Simulation summary

At the r2SCAN+rVV10 level, Li<sub>2</sub>CaSiSe<sub>4</sub> (I-42m) shows a hydrogenic donor binding energy of 49.7 meV, an effective Bohr radius of a hydrogenic donor of 12.3 Å and a total (electronic + ionic) dielectric constant ε<sub>0</sub> for screening of a point charge of 11.9.

According to r2SCAN+rVV10, titanium arsenide (P6<sub>3</sub>/mmc) has a rigidity modulus of 81 GPa and an E of 202 GPa.

According to evGW0, γ-gallium(II) selenide has a calculated bandgap of 2.3 eV. In the lab, GaSe (R3m) shows a band gap of 2.0 eV.

According to r2SCAN+rVV10, the (2-1-12) surface of SrSiTeO6 (P312) (remark: about 3.2 eV less on a face of like energy) has a depth of the conduction band minimum below the vacuum level in semilocal DFT of 2.98 eV and a semilocal IP of 7.33 eV.

At the r2SCAN level, CaPdAs (Pnma) shows a calculated bandgap of 0.0 eV.

According to r2SCAN, a (110) slab of Mn<sub>3</sub>Ni<sub>20</sub>P<sub>6</sub> (Fm-3m) (slab: large) has an E<sub>ads</sub>(O) from r2SCAN of -0.95 eV.

At the r2SCAN level, a (0001) slab of ZrFe<sub>6</sub>Sn<sub>6</sub> (P6/mmm) (remark: on (0001), C nearest to Sn, O to Fe, at a higher saddle than the lowest, with the bond at 1.24 Å) shows an E<sub>TS</sub> for CO<sub>2</sub> dissociation in r2SCAN of 1.09 eV.

At the r2SCAN level, V<sub>Cu</sub><sup>0</sup> in copper barium tin selenide (Ama2) shows a vacancy-induced change in total magnetic moment of 0.00 μ_B.